{"formula": "KBaSb", "sg": "F-43m", "xc": "DD-r2SCANH", "calculated energy band gap [eV]": 2.2}
{"formula": "ZnAs2", "sg": "I4122, no. 98", "case": "on the lattice of CdAs2", "measured": "unstrained ZnAs2 (P21/c): band gap 0.92 eV", "xc": "PBEsol+D3", "calculated energy band gap [eV]": 0.0}
{"formula": "ScHfN", "sg": "P-6m2", "xc": "MS1", "calculated energy band gap [eV]": 0.0}
{"formula": "Mn2SnTe4", "sg": "Cmmm, no. 65", "xc": "r²SCAN", "remark": "not the ground state", "calculated energy band gap [eV]": 0.0}
{"formula": "CsPtO6I", "sg": "P312", "xc": "DD-RSH-CAM", "calculated energy band gap [eV]": 5.8}
{"formula": "corundum-type In2O3", "measured": "optical gap 3.7 eV (corundum (α))", "xc": "HSE06", "calculated energy band gap [eV]": 2.7}
{"formula": "TaV5Sn6", "sg": "Immm, no. 71", "xc": "PBEsol", "calculated energy band gap [eV]": 0.0}
{"formula": "ordered CaMgSi1.5Ge1.5", "sg": "Pm, no. 6", "xc": "HSE06", "calculated energy band gap [eV]": 0.0}
{"formula": "KAgHfF6", "sg": "P312, no. 149", "xc": "PBEsol", "calculated energy band gap [eV]": 3.2}
{"formula": "PbNb2O6", "sg": "C2/m, no. 12", "case": "+3% biaxial strain in the (001) plane", "xc": "r2SCAN+rVV10", "calculated energy band gap [eV]": 2.7}
{"formula": "PbSe", "sg": "F-43m", "measured": "PbSe (cubic, Fm-3m): band gap 0.27 eV (300 K)", "xc": "r2SCAN+rVV10+SOC", "calculated energy band gap [eV]": 0.5}
{"formula": "Rb2PtC2", "sg": "P-3m1, no. 164", "xc": "HSE06", "calculated energy band gap [eV]": 1.8}
{"formula": "VMoPt4", "sg": "Pmmm", "xc": "PBEsol", "calculated energy band gap [eV]": 0.0}
{"formula": "Y2ZnGeN4", "sg": "I-4, no. 82", "xc": "LDA", "calculated energy band gap [eV]": 2.3}
{"formula": "ordered In0.6Al0.4Sb", "sg": "Cm, no. 8", "xc": "HSE06", "calculated energy band gap [eV]": 1.0}
{"formula": "Sr5Sb2OTe", "sg": "P4/mmm", "xc": "PBEsol", "calculated energy band gap [eV]": 0.8}
{"formula": "ordered GeS0.2Se0.6Te0.2", "sg": "R3m, no. 160", "xc": "r²SCAN", "calculated energy band gap [eV]": 0.5}
{"formula": "TiCu2Ga", "sg": "F-43m, no. 216", "xc": "LDA", "calculated energy band gap [eV]": 0.0}
{"formula": "ZrIr2Zn", "sg": "Fm-3m", "xc": "HSE06", "calculated energy band gap [eV]": 0.0}
{"formula": "ilmenite-type CaSnO3", "case": "-3% uniaxial strain along [11-20], other dimensions held", "measured": "unstrained CaSnO3 (R-3): band gap 4.4 eV (powder, optical absorption)", "xc": "CAM-B3LYP", "remark": "doubtful: the step to a band edge, which was taken from another method's bands, may not hold here", "calculated energy band gap [eV]": 8.2}
{"formula": "Ti8PbGe3", "sg": "Imm2, no. 44", "case": "at 5 GPa", "xc": "LDA", "calculated energy band gap [eV]": 0.0}
{"formula": "orthorhombic Cu2GeSe3", "sg": "Imm2, no. 44", "case": "+1% biaxial strain in the (010) plane", "measured": "unstrained Cu2GeSe3 (Imm2): band gap 0.8 eV", "xc": "r²SCAN", "calculated energy band gap [eV]": 0.0}
{"formula": "Ga3B2P5", "sg": "Imm2, no. 44", "xc": "LDA", "calculated energy band gap [eV]": 0.7}
{"formula": "ordered W0.5Mo0.5O2", "sg": "R3m, no. 160", "xc": "evGW0@r2SCAN", "calculated energy band gap [eV]": 1.1}
{"formula": "InSnSb", "sg": "P3m1, no. 156", "case": "+1.5% uniaxial strain along [0001]", "xc": "HSEsol+SOC", "calculated energy band gap [eV]": 0.0}
{"formula": "MnP-type NiSi", "sg": "Pnma", "case": "+3% biaxial strain in the (001) plane", "measured": "unstrained NiSi (Pnma): band gap 0 eV (metallic, no gap)", "xc": "HSE12s", "remark": "doubtful: it relaxed to a cell whose proportions differ from the given one's by over 8%", "calculated energy band gap [eV]": 0.0}
{"formula": "Ga2AlAs3", "sg": "P3m1", "case": "+3.6% biaxial strain in the (0001) plane", "xc": "DD-PBE0", "calculated energy band gap [eV]": 0.6}
{"formula": "ordered Al0.5In0.5NbO4", "sg": "P2, no. 3", "xc": "r2SCAN+D3(BJ)-ATM", "calculated energy band gap [eV]": 3.7}
{"formula": "Cu2InAlS4", "sg": "I-4", "xc": "r²SCAN", "calculated energy band gap [eV]": 1.2}
{"formula": "NiCuSb2", "sg": "P-3m1, no. 164", "case": "-1% biaxial strain in the (11-20) plane", "xc": "PBEsol", "calculated energy band gap [eV]": 0.0}
{"formula": "Li3TbBi2", "sg": "P-3m1", "xc": "PBEsol", "calculated energy band gap [eV]": 0.0}
{"formula": "ordered In0.25Al0.75As", "sg": "I-42m, no. 121", "case": "on the lattice of InAl3P4", "xc": "HSE06", "calculated energy band gap [eV]": 2.0}